Calculations on Rb2Sc2Bi2Se (space group I4/mmm) with PBEsol yield a volume of 34 Å³/atom.

Calculations on MgHg2STe2 (space group Cm) with HSE06 yield a calculated band gap of 0.8 eV.

With HSE06, we obtain for PbSn4Se5 (space group C2/m) (-1.2% biaxial strain in the (001) plane) a calculated band gap of 0.0 eV.

Calculations on RuCoGe2Si2 (space group R-3m) with PBEsol yield a formation energy of -0.3 eV/atom.

With r2SCAN, we obtain for SrCaNi4F12 (space group C2/m) ((001)-plane biaxial strain: +1%) a net magnetic moment of 0.4 μB/atom.

Calculations on NbIr (space group P2/m) with LDA yield a density of states within about 0.2 eV of the Fermi level of 0.990 states/eV per atom.

With r2SCAN, we obtain for KSnAs (space group P63mc) a mean electron effective mass of 0.11 m_e.

Calculations on In3GaGe4O14 (space group R-3m) with MS-PBEl (remark: doubtful: it includes the strain energy of another functional's geometry) yield a formation energy of -1.5 eV/atom.

Calculations on TaCu2 (space group I4/mmm) with MS2 yield a formation energy of 0.1 eV/atom.

Calculations on CdCoF5 (space group Immm) with PBEsol yield a volume of 14 Å³/atom.

With PBEsol, we obtain for anatase HfO2 (space group I41/amd) a volume of 14 Å³/atom. When HfO2 (P21/c) is measured, the volume is 11.53 Å³/atom (diffraction).

Calculations on Cs3LiPd2H4 (space group Amm2) with HSE06 yield a calculated smallest direct gap of 1.253 eV.

Calculations on BiNS2Cl6 (space group Immm) with r2SCAN+D3(BJ) yield a formation energy of -0.4 eV/atom.

With HSE06, we obtain for Sr2Mg2SiGa (space group P21/m) a density of states within about 0.4 eV of the Fermi level of 0.324 states/eV per atom.

Calculations on CdGeBr4 (space group C2/m) with rev-vdW-DF2 yield a lowest optical phonon at the zone centre (negative if imaginary) of 43.53 cm⁻¹.

With PBEsol+D3, we obtain for Cu5Ge (space group R32) (uniaxial strain ∥ [11-20]: +1.5%) a density of states within about 0.2 eV of the Fermi level of 0.283 states/eV per atom.

With TASK, we obtain for CrAu2 (space group Pnma) (at 12 GPa) a net magnetic moment of 0.0 μB/atom.

With HSE06, we obtain for BaPb3 (space group Pm-3m) (remark: doubtful) a density of states within about 0.2 eV of the Fermi level of 0.190 states/eV per atom and a mean Fermi velocity of 6.064 10⁵ m/s.

With PBEsol, we obtain for Cu2SiSe3 (space group P21/c) a formation energy of -0.2 eV/atom.

With PBEsol, we obtain for β-tridymite SiO2 (space group P63/mmc) (sheared by +2.25% between the [11-20] and [0001] axes) (remark: doubtful) a hole mass (harmonic mean over directions) of 1.457 m_e.

Calculations on cinnabar-type HgSe (space group P3221) (+3.6% shear strain between [11-20] and [1-100]) with PET-OMat-S+D3(BJ) (machine-learned potential) yield an energy relative to the unstrained cell of 1.623 meV/atom and a shear stress of 0.569 GPa.

With PBEsol, we obtain for hcp Nb a volume of 18 Å³/atom. When Nb (Im-3m) is measured, the volume is 17.98 Å³/atom (diffraction).

With SevenNet-0+D3(BJ) (machine-learned potential), we obtain for C5H8N4O4 (space group Cc) (pressurized to 4 GPa) (remark: doubtful: it relaxed to a cell whose proportions differ from the given one's by over 8%; without LO-TO splitting) a highest zone-center phonon frequency of 3402 cm-1.

With r2SCAN, we obtain for Pb4Cu4TeSSe4 (space group P-1) a lattice constant a of 6.618 Å, a lattice constant b of 7.399 Å, a lattice constant c of 8.159 Å, a density of 7.764 g/cm³, a mean distance to the nearest neighbour of 2.580 Å and a shortest distance from Te to its first shell of neighbours of 2.686 Å.

Calculations on Cs3TaO2S2 (space group Imm2) with r2SCAN yield a formation energy of -2.0 eV/atom.

Calculations on PdCu8 (space group I4/mmm) (-1.2% uniaxial strain along [001]) with GFN1-xTB (tight binding) yield a volume of 14 Å³/atom.

With r2SCAN, we obtain for ZrV2Te4 (space group Cm) a volume of 26 Å³/atom.

Calculations on Pt2Cu2Mn (space group R-3m) with HISS (remark: not the ground state) yield a volume of 14 Å³/atom.

Calculations on InAl3SbAs3 (space group P3m1) ((0001)-plane biaxial strain: +1%) with HSE06 yield a lattice constant a of 4.206 Å, a lattice constant c of 13.65 Å, a density of 4.307 g/cm³, a mean distance to the nearest neighbour of 2.505 Å, a shortest distance from In to its first shell of neighbours of 2.608 Å and a longest distance from In to its first shell of neighbours of 2.817 Å.

Calculations on IrGeTe4 (space group P2/m) with rVV10 (remark: without LO-TO splitting) yield a highest zone-center phonon frequency of 167 cm-1.

Calculations on CoCuAl4 (space group C2/m) with BEEF-vdW yield a volume of 14 Å³/atom.

With LDA, we obtain for Ba2ScBiO6 (space group P4/mmm) (P4/mmm-ordered, unlike-pair fraction 67%) (remark: doubtful: it includes the strain energy of another functional's geometry) an energy relative to the Fm-3m order of 44.93 meV/atom.